First-principles data

1. Al<sub>2</sub>PAs (P3m1): DFT (PBE) volume 22.2 Å³/atom
2. Ga<sub>4</sub>SeS<sub>3</sub> (P3m1), -0.75% (0001) biaxial strain: PBE+D3(BJ) strain normal to the (0001) plane 0.404 %
3. SnMgS<sub>2</sub> (P4/mmm): PET-OMat-S (machine-learned potential) formation energy -0.80 eV/atom
4. Ni<sub>5</sub>Pt (P-3m1): DFT (PBE) magnetic moment 0.58 μB/atom
5. MgZnSSe (P3m1): DFT (PBEsol) (remark: without LO-TO splitting) highest zone-center phonon 345 cm-1
6. Zr<sub>2</sub>PbCaO<sub>6</sub> (P4/mmm): DFT (PBEsol) (remark: doubtful: it includes the strain energy of another functional's geometry) formation energy -2.83 eV/atom
7. Si7Ge4Sn3 (Cm), +1.2% biaxial strain in the (010) plane: PET-OMat-S (machine-learned potential) energy relative to the unstrained cell 2.896 meV/atom, mean in-plane stress, positive in tension 1.584 GPa
8. SnGeSi (Pm): HSEsol (remark: doubtful: the step to a band edge, which was taken from another method's bands, may not hold here) calculated smallest direct gap 0.340 eV
9. In<sub>8</sub>Se<sub>7</sub>S (Cm): PBE+D3(BJ) hole mass (harmonic mean over directions) 0.119 m_e
10. MgCdF<sub>4</sub> (Cmmm): DFT (PBEsol) volume 13.1 Å³/atom
11. SnIn<sub>2</sub>ZnO<sub>6</sub> (P-6m2), under 1.5 GPa pressure: DFT (PBE) volume 13.0 Å³/atom
12. Zn<sub>3</sub>MgO<sub>4</sub> (Cm), under 2.5 GPa pressure: CHGNet 0.3.0 (machine-learned potential) volume 12.1 Å³/atom
13. Ga<sub>3</sub>InN<sub>4</sub> (Amm2): DFT (PBE) hole mass (harmonic mean over directions) 0.234 m_e
14. WPbO<sub>5</sub> (Pm), in the unit cell of SnWO<sub>5</sub>: DFT (PBE) calculated band gap 0.70 eV
15. B1 ZrN, +2.25% [001] uniaxial strain: DFT (PBEsol) lowest optical phonon at the zone centre (negative if imaginary) 440.4 cm⁻¹
16. MgCdZnS3 (P3m1): MS2 hole mass (harmonic mean over directions) 0.509 m_e
17. ZnCdSSe (P3m1), +1.2% [0001] uniaxial strain: LAK electron effective mass 0.17 m_e
18. Ge<sub>2</sub>Ga<sub>2</sub>S<sub>5</sub> (P-3m1): DFT-LDA density of states within about 0.2 eV of the Fermi level 0.108 states/eV per atom
19. Mn<sub>2</sub>As (P4/nmm), -1.2% [110] uniaxial strain: DFT (PBEsol) volume 13.0 Å³/atom [observed: unstrained Mn2As (P4/nmm): volume 14.86 Å³/atom (diffraction)]
20. NbPO<sub>5</sub> (C2/c): LAK volume 12.6 Å³/atom [observed: NbPO5 (P4/n): volume 11.97 Å³/atom (diffraction)]
21. orthorhombic perovskite TiBaO<sub>3</sub>: GW (G0W0 from PBE) calculated smallest direct gap 4.087 eV [observed: TiBaO3 (tetragonal, P4mm): smallest direct gap 3.13 eV (single crystal, 298 K, from k^2 extrapolation, optical absorption edge)]
22. ZrOs2 (P63/mmc), -1.2% biaxial strain in the (0001) plane: LAK density of states within about 0.4 eV of the Fermi level 0.792 states/eV per atom
23. NiFe<sub>3</sub>P<sub>4</sub> (Pm), +3% [100] uniaxial strain, lateral dimensions fixed: DFT (PBE) density of states within about 0.2 eV of the Fermi level 0.438 states/eV per atom
24. Co<sub>2</sub>Te<sub>3</sub> (R-3): MACE-MPA-0 (machine-learned potential) (remark: without LO-TO splitting) highest zone-center phonon 211 cm-1
25. HfRuN2 (P-3m1): PET-OMat-S (machine-learned potential) shear modulus (Hill average) 82.42 GPa, Young's modulus (Hill average) 221.2 GPa, elastic constant C11 275.4 GPa, elastic constant C12 161.2 GPa, elastic constant C13 221.1 GPa, elastic constant C33 480.2 GPa
26. PbZrBa<sub>2</sub>O<sub>6</sub> (P4/mmm), +1% [110] uniaxial strain: DFT (PBEsol) volume 15.3 Å³/atom
27. AlAgCo (P3m1), +1.6% (0001) biaxial strain: CHGNet 0.3.0 (machine-learned potential) energy relative to the unstrained cell 5.058 meV/atom, mean in-plane stress, positive in tension 3.513 GPa
28. Ru<sub>4</sub>LaGdSi<sub>4</sub> (Cmmm): r2SCAN meta-GGA density of states within about 0.2 eV of the Fermi level 0.475 states/eV per atom, spin polarisation near the Fermi level -2.45 %, largest spin moment on one atom 6.825 μB
29. Ga3NPAs (Cm), +2% biaxial strain in the (001) plane: DFT (PBEsol) volume 17.9 Å³/atom
30. NbZrN<sub>2</sub> (P4/mmm), -1% [110] uniaxial strain: r2SCAN meta-GGA volume 11.3 Å³/atom
31. MoSSe (P-6m2), -1% uniaxial strain along [11-20]: optB88-vdW hole mass (harmonic mean over directions) 0.813 m_e
32. GaAlSb<sub>2</sub> (P3m1): DFT (PBEsol) (remark: without LO-TO splitting) highest zone-center phonon 316 cm-1